We ran r²SCAN+DMFT at 600 K with a fixed double counting on WMn2B4 (Immm) and found that its DMFT-calculated visible light transmission (VLT) through a 10 nm metal layer is 25 %, its calculated paramagnetic-state gap in the dynamical mean-field theory calculation of optical properties is 0.0 eV, its DMFT optical spectral weight below 0.5 eV relative to band theory is 72 %, its optical absorption coefficient α at λ = 5000 nm (DMFT) is 35.7 per μm, its R(5000 nm) from DMFT is 87 % and its α_sol (flat surface, DMFT) is 41.2 %. As measured, Al0.75Ga0.25N (alloy, wurtzite, P63mc) has a band gap of 5.25 eV (film, 300 K, deep-UV photoluminescence). When GaAl3N4 (Pm) is calculated with DD-RSH-CAM with spin-orbit coupling, the calculated E_gap is 5.69 eV. When delafossite YCuO2 (R-3m) is calculated with r²SCAN, the density is 5.00 g/cc, the decomposition energy ΔEd (compound minus competing phases) is 21 meV/atom and the cohesion energy is 6.02 eV per atom. We ran r²SCAN with the coupling to phonons on Y4ThAs5 (I4/m) and found that its electronic specific heat coefficient γ calculated with r2SCAN is 5.50 mJ/(mol K²). We ran r²SCAN+rVV10, for the best-conducting or the mean polarisation on Nb4GaC3 (P63/mmc) (remark: above a zero of ε1 at 0.86 eV that is too damped to count) and found that its energy ħω_pl of the lowest plasma resonance (highest-conductivity or mean polarisation) is 18.19 eV. We ran r²SCAN on Sc4Bi3Te (Cmmm) and found that its width of the photon-energy interval showing hyperbolic behaviour is 0.00 eV, its chroma C* is 1, its CIE L* is 71, its CIELAB red–green component is 0.00, its CIE b* is -1 and its lowest principal plasma energy is 3.22 eV. When strontium squarate (SrC4O4) (I4/mcm) is calculated with r²SCAN+rVV10, the compression modulus is 68 GPa. We ran HSEsol on Mg5Se4S (I-4m2) and found that its static relative permittivity is 6.6. When TbFe2Al10 (Cmcm) is calculated with r²SCAN (remark: 4f moments left out), the largest atom-resolved magnetic moment is 0.86 μ_B, the magnetisation μ0M is 0.00 T, the magnitude of the spin polarisation P at the Fermi energy is 0.00 % and the E(lowest non-FM order) − E(FM) is -6 meV per magnetic atom. When a (310)-oriented surface of antiperovskite Er3TlC is calculated with GGA-PBEsol, the surface energy γ is 1.59 J/m². When FeNb3S6 (P6322) is calculated with r²SCAN, the heat of formation is -1.20 eV per atom. When La3BeCrS7 (P63) is calculated with r²SCAN, the density is 4.34 g/cc, the decomposition energy ΔEd (compound minus competing phases) is 25 meV/atom and the cohesion energy is 5.29 eV per atom. When the (120) surface of Sc2Al3 (Fdd2) is calculated with r²SCAN, the vacuum work function is 4.13 eV. When Mg8In (I4/mmm) is calculated with linear response in r²SCAN, the electron-phonon coupling constant λ is 0.29. We ran r²SCAN+rVV10, with independent particles on Ba2Cd2Bi3 (C2/m) and found that its thin-film extinction coefficient (k) at λ = 193 nm is 1.79 and its film refractive index at 193 nm is 0.87. We ran Boltzmann equation in PBEsol on Mg2AlCr3S8 (R-3m) (temperature: 300) and found that its average fractional linewidth Γ/ω at T = 300 K from the phonon BTE with PBEsol force constants is 0.69 % and its fraction of lattice thermal conductivity due to wave-like tunneling at 300 K from the Boltzmann transport equation with PBEsol is 1.76 %. When Sr4BiNTe (I4mm) is calculated with HSE06, the calculated smallest direct gap is 1.61 eV. When K2AgTaTe4 (Fddd) is calculated with strained cells' levels (r²SCAN, without spin-orbit coupling), the deformation potential Ξ of the conduction band is 0.7 eV. We ran r²SCAN+U on NiNb2O4(SeO3)2 (P-1) and found that its largest atom-resolved magnetic moment is 1.72 μ_B, its magnetisation μ0M is 0.00 T and its E(lowest non-FM order) − E(FM) is -3 meV per magnetic atom. Measurements on Bi2(SeO3)3 (phase not stated) find a formation enthalpy of -1404.6 kJ/mol (polycrystal, 298.15 K, solution calorimetry). We ran r²SCAN+rVV10 on bismuth(III) selenite (Bi2(SeO3)3) (P21/c) and found that its heat of formation is -1.11 eV per atom. We ran r²SCAN on La2CuSi (Amm2) and found that its volume is 25.8 A^3/atom. When Zr3Cu2O (P4132) is calculated with r²SCAN+rVV10 (remark: the magnetic order is undecided), the largest atom-resolved magnetic moment is 0.05 μ_B, the magnetisation μ0M is 0.05 T, the magnitude of the spin polarisation P at the Fermi energy is 8 % and the E(lowest non-FM order) − E(FM) is 1 meV per magnetic atom. We ran Boltzmann equation in r²SCAN on columbite-type cadmium metaniobate and found that its coherence fraction κC/(κP + κC) at 300 K from r2SCAN BTE calculations is 13.36 %, its lattice thermal conductivity anisotropy ratio κ_max/κ_min at 300 K (BTE, r2SCAN) is 1.79, its r2SCAN BTE phonon thermal conductivity κph in the direction of poorest heat conduction at 300 K is 3.08 W/(m K), its average phonon broadening relative to mode frequency at 300 K from the BTE with the r2SCAN functional is 2.18 % and its r²SCAN-calculated mean κph at 300 K is 4.13 W/(m K). As measured, YN (Fm-3m) has a density of 5.89 g/cm³ (X-ray density) and a cohesive energy of 1197 kJ/mol (heats of formation). We ran r²SCAN on rock-salt YN (Fm-3m) and found that its density is 5.83 g/cc, its decomposition energy ΔEd (compound minus competing phases) is -334 meV/atom and its cohesion energy is 6.41 eV per atom. When Ag2FeI4 (I-42m) is calculated with HSE06, the calculated smallest direct gap is 2.96 eV. When a (001)-oriented surface of Cu2ZnSiSe3S (Cm) is calculated with r²SCAN+rVV10 (remark: may be polar), the surface energy γ is 1.10 J/m². When Fe3Pt4Cu (P4/mmm) is calculated with r²SCAN, the volume is 13.8 A^3/atom. In the lab, CaZn2Sb2 (P-3m1) shows a volume of 25.50 Å³/atom (diffraction). We ran vdW-DF-cx on CaZn2Sb2 (P-3m1) and found that its volume is 24.9 A^3/atom. We ran the Boltzmann equation for a metal (on r²SCAN's electron-phonon coupling, with PBEsol's spin-orbit correction) on CsCl-type LiHg (Pm-3m) and found that its r2SCAN electron mean free path at 300 K, including any spin-orbit correction is 7.7 nm, its resistivity due to electron-phonon scattering at 300 K is 12.55 μΩ-cm, its ρ(300 K) for 8 nm × 8 nm wire (r2SCAN, SOC-corrected where applicable) is 19.8 μΩ-cm, its r2SCAN Drude scattering time τ of electrons at 300 K, including any SOC correction is 5.9 fs, its ratio of worst-direction to best-direction resistivity in r2SCAN, after any SOC correction is 1.00 and its minimum over directions of the phonon-limited resistivity ρ at 300 K (r2SCAN, with SOC correction if any) is 12.55 μΩ-cm. When TiZnGa2 (P4/mmm) is calculated with r²SCAN, the heat of formation is -0.41 eV per atom. We ran r²SCAN+rVV10 on a (011)-oriented surface of Na2PdS2 (Cmc21) (remark: may be polar) and found that its surface energy γ is 0.66 J/m². When lithium metahafnate (Li2HfO3) (Cmmm) is calculated with G₀W₀@r²SCAN, with spin-orbit coupling where it matters, averaged at 300 K, over all directions, the avg. mh* at the G0W0 level is 1.56 m₀.